Simulation summary

At the PBE+rVV10L level, Fe at the vanadium position in AlB2-type VB2 (space group No. 191) (1 in every 8 substituted) shows a D(E) averaged from about 0.4 eV below to about 0.4 eV above EF of 0.431 states/eV per atom, a spin polarization P close to the Fermi level of 4.02 %, a cell spin magnetic moment of 2.585 μ_B and a maximum local spin moment of 1.850 μ_B.

According to r2SCAN, a neutral Ge vacancy (site 1 of 3) in SnSi3CGe3 (space group R3m) (32-atom cell) has a D(E) averaged from about 0.4 eV below to about 0.4 eV above EF of 0.174 states/eV per atom.

According to r2SCAN, calcite-type GaBO3 has a theoretical largest gap near EF of 4.523 eV and a theoretical electronic gap between occupied and empty levels of 4.523 eV.

According to HSE06, Al1 Ga1 O3 (space group No. 161) has a theoretical electronic band gap of 5.77 eV. Experimentally, Al1 Ga1 O3 (alloy, R-3c) has a band gap of 6.45 eV (film, XPS energy-loss onset).

At the PBEsol level, a neutral N vacancy (site 6 of 6) in HfZr2N3 (space group Cm) (36-atom cell) shows a D(E) averaged from about 0.4 eV below to about 0.4 eV above EF of 0.280 states/eV per atom.

According to LDA, Se at the B position in B1 Hf1 N1 Ti1 (space group No. 160) (doped with 14.3% selenium) has a D(E) averaged from about 0.4 eV below to about 0.4 eV above EF of 0.270 states/eV per atom.

At the r2SCAN level, a neutral S vacancy in zinc-blende BeS (space group F-43m) (54-atom cell) shows a mean outward relaxation of the nearest neighbours around the defect of -0.096 angstrom and a largest atomic shift in the host crystal of 0.096 angstrom.

At the vdW-DF-cx level, Al substituting for Si in SiGe (space group P3m1) (1 in 18) shows a theoretical largest gap near EF of 0.300 eV and a theoretical electronic gap between occupied and empty levels of 0.000 eV. Measurements on Si0.5Ge0.5 (alloy, amorphous) find an optical gap of 1.45 eV (film, hydrogenated a-Si,Ge:H, about 50 at.% Ge, glow discharge, Tauc plot).

According to SevenNet-l3i5+D3(BJ) (machine-learned potential), Br8 Cd1 Li5 Na1 (space group No. 71) has a shear modulus (VRH average) of 15.10 GPa, an E_Hill of 38.30 GPa, a highest Γ-point phonon frequency of the simulation cell of 320.9 cm-1 and an excess enthalpy over a mechanical mixture of Fm-3m Na6CdBr8 and Fm-3m Li6CdBr8 of 6.051 meV/atom.

According to SevenNet-0 (machine-learned potential), ZnCdSSe (space group Pm) has an atomic volume of 24.8 Å3/atom.

At the GFN1-xTB (tight binding) level, Ge3Sn (space group Cm) shows an atomic volume of 26.1 Å3/atom.

At the PBEsol level, Cu5 Pd1 (space group No. 12) shows a D(E) averaged from about 0.2 eV below to about 0.2 eV above EF of 0.310 states/eV per atom.

At the PBEsol level, the orthorhombic PdSe2 (100) surface (15.8-Å-thick slab) (remark: doubtful: it includes the strain energy of another functional's geometry) shows a γ_surf of 0.52 J m⁻².

At the PET-MAD-S 1.6 (machine-learned potential) level, HfNb2CN2 (space group P-3m1) shows a bulk modulus K of 264 GPa.

At the LDA level, the FeB-type LaSi (001) surface (5.9-Å-thick slab) shows a theoretical electronic band gap of 0.00 eV. Experimentally, bulk LaSi (Pnma) has a band gap of 0 eV (a metal, no gap).

At the r2SCAN level, the Bi1 O4 P1 (001) surface (space group No. 63) (7.2-Å-thick slab) shows an electron affinity of 2.86 eV.